Computed values

We ran rigid-ion Morse (force field) on SrZrO3 (Imma) (ε_biax = -0.8% in the (001) plane) and found that its volume is 14.0 Å³/atom. Experiment gives unstrained SrZrO3 (Pnma) a volume of 13.79 Å³/atom (diffraction).

We ran PBEsol on NbCo (Pm-3m) and found that its volume is 14.0 Å³/atom.

We ran rev-vdW-DF2 on PbSe (F-43m) and found that its volume is 40.1 Å³/atom. When PbSe (Fm-3m) is measured, the volume is 28.45 Å³/atom (120 K, diffraction).

When MgHgF3 (Pm-3m) is calculated with PBEsol, the volume is 12.7 Å³/atom.

When NbMoN2 (Pmm2) is calculated with optB88-vdW, the volume is 10.7 Å³/atom.

We ran PET-OMAD-S+D3(BJ) (machine-learned potential) on ScB4Al3N8 (Pm) and found that its volume is 8.6 Å³/atom.

We ran PET-OMat-S (machine-learned potential) on SrBi2 (Cmcm) and found that its volume is 34.6 Å³/atom.

We ran PBE on CoCu (C2/m) and found that its volume is 11.5 Å³/atom.

When Fe3Co2Ni (Cmmm) is calculated with MACE-MPA-0 (machine-learned potential) (remark: doubtful: it relaxed to a cell whose proportions differ from the given one's by over 8%), the volume is 11.7 Å³/atom.

When Li2MnF4 (P4322) is calculated with PBE+U, the volume is 11.4 Å³/atom.

When SnSi3Ge4 (Amm2) (ε_biax = -1% in the (001) plane) is calculated with GFN1-xTB (tight binding), the volume is 23.9 Å³/atom.

We ran PBEsol on TaNbC2 (P-6m2) and found that its volume is 11.3 Å³/atom.

When TaNb3Se6 (Pm) (-1% biaxial strain in the (001) plane) is calculated with GFN1-xTB (tight binding), the volume is 18.0 Å³/atom.

When TiNbC2 (P4/mmm) is calculated with r²SCAN, the volume is 10.7 Å³/atom.

When WC-type MoN (P-6m2) is calculated with rev-vdW-DF2, the volume is 10.1 Å³/atom. In the lab, MoN (P63mc) shows a volume of 10.01 Å³/atom (diffraction).

We ran CHGNet 0.3.0 (machine-learned potential) on PtNiGe2 (P2_1/c) (under uniaxial strain of -1.2% in the [001] direction) (remark: doubtful: it relaxed to a cell whose proportions differ from the given one's by over 8%) and found that its volume is 15.5 Å³/atom.

We ran PBEsol on TaNbO4 (P21/c) (+1.2% biaxial strain in the (100) plane) and found that its volume is 11.8 Å³/atom.

We ran GFN1-xTB (tight binding) on B4NPAs2 (Pmm2) (at 4.5 GPa) and found that its volume is 12.9 Å³/atom.

We ran PBE on ScAl3N4 (Pm-3m) (P = 4 GPa) and found that its volume is 9.2 Å³/atom.

We ran PBE on Ca2ZrSnO6 (P4/mmm) and found that its volume is 13.8 Å³/atom.

When In2O (Pn-3m) is calculated with LDA, the volume is 20.3 Å³/atom.

When In3Al3PSb5 (P3m1) is calculated with LDA, the volume is 29.6 Å³/atom.

We ran PET-OMat-S (machine-learned potential) on TiWSe5 (Pmn2_1) (P = 2.5 GPa) and found that its volume is 28.8 Å³/atom.

When MnFeGa2 (P4/mmm) is calculated with PBEsol, the volume is 12.5 Å³/atom.